With r²SCAN, we obtain for Pb2Bi4Sb2Te11 [R3m] a volume of 36 A^3/atom. Experimentally, KBiFe2O5 (phase not stated) has a band gap of 1.6 eV. Calculations on KBiFe2O5 [Pbcn] with r2SCAN+rVV10 yield a computed energy gap of 2.5 eV. With r2SCAN+U, we obtain for Co3(P2O7)2 [P21/c] a computed energy gap of 0.8 eV. Calculations on MnRuO3 [R-3] (double counting: fixed, kelvin: 600) with PBEsol+DMFT at 600 K with a fixed double counting yield a magnetic-ion share of the DMFT DOS at the gap edge where that share is smaller (0 if gapless or if a wide band sets the gap) of 0.0 %. With r2SCAN+U, we obtain for BaSrCo2O5 [P4/mbm] a maximum local magnetic moment of 2.72 μB, a saturation magnetisation μ_0M_s of 0.00 T and an energetic preference for ferromagnetism over the lowest-lying alternative ordering of -253 meV per magnetic atom. With r2SCAN+rVV10, we obtain for CsCd4Bi3 [P4/mmm] a total magnetic moment per atom of 0.0 μB/atom. Calculations on SrGeO3 [Pm-3m] with a calculation of effective masses (r2SCAN on HSE06's structure, without spin-orbit coupling) yield a m*e along the lightest axis of 0.19 m0, a maximum directional electron effective mass of 0.19 m0, an electron density-of-states effective mass of 0.19 m0, an interband spacing to the next-higher band at the electron band edge of 5.00 eV, a minimum interband spacing to the next-higher band over near-edge electron states of 5.00 eV and an average hole effective mass of 1.71 m0. Calculations on NaMgPtH6 [F-43m] with r²SCAN yield a H-s PDOS at EF of 0.101 per eV per atom of any kind. Calculations on Lu4Ga2O [I4/mmm] with r²SCAN yield an energy above the convex hull of competing phases of 89 meV/atom and an electronic DOS g(EF) of 0.17 per eV per atom. Calculations on Sr4Co3O9 [Imm2] with r2SCAN+U (remark: the magnetic order is undecided) yield a maximum local magnetic moment of 2.52 μB, a saturation magnetisation μ_0M_s of 0.06 T and an energetic preference for ferromagnetism over the lowest-lying alternative ordering of -3 meV per magnetic atom. With HSE, we obtain for Si2H6S [Pnn2] a computed energy gap of 5.3 eV. With r²SCAN, we obtain for FeMo(SO4)3 [R-3] a formation energy per atom of -1.5 eV atom⁻¹. With r²SCAN, we obtain for Ba3Er2O6 [Cmce] a crystallographic density Dx of 6.94 g/cm3 and an energy above the convex hull of competing phases of 28 meV/atom. Experimentally, BaTe (Fm-3m) has a volume of 42.62 Å³/atom (diffraction). With r2SCAN+rVV10, we obtain for BaTe [F-43m] a volume of 59 A^3/atom. Calculations on antiperovskite Co3InN with r²SCAN yield a crystallographic density Dx of 9.10 g/cm3, an energy above the convex hull of competing phases of 41 meV/atom, a cohesive energy of 4.27 eV atom⁻¹ and an electronic DOS g(EF) of 0.31 per eV per atom. With r²SCAN, we obtain for Sr2BC2N2(CN) [Cm] a formation energy per atom of -0.4 eV atom⁻¹. With GGA-PBE, we obtain for MnTiO4 [I41md] a formation energy per atom of -2.3 eV atom⁻¹. Calculations on K3Mg4Se4Br3 [Pmc21] with r²SCAN yield a total magnetic moment per atom of 0.0 μB/atom. Calculations on La2MnVO6 [P21/c] with r2SCAN+U yield a maximum local magnetic moment of 4.14 μB, a saturation magnetisation μ_0M_s of 0.00 T and an energetic preference for ferromagnetism over the lowest-lying alternative ordering of -2.9 meV per magnetic atom. Calculations on BeBCN3 [P21/m] with r²SCAN yield a total magnetic moment per atom of 0.0 μB/atom. With r²SCAN, we obtain for Mn2AsF [P4/mmm] a formation energy per atom of -1.2 eV atom⁻¹. Calculations on Li2In3 [I4/mmm] with r²SCAN yield a volume of 21 A^3/atom. With r²SCAN, we obtain for Fe2MnSb [Fm-3m] a maximum local magnetic moment of 3.43 μB, a saturation magnetisation μ_0M_s of 0.00 T, a Fermi-level spin polarization magnitude of 0.0 % and an energetic preference for ferromagnetism over the lowest-lying alternative ordering of -33 meV per magnetic atom. With r2SCAN+rVV10, we obtain for Cs2CdMn2S4 [P42/nnm] a formation energy per atom of -1.2 eV atom⁻¹.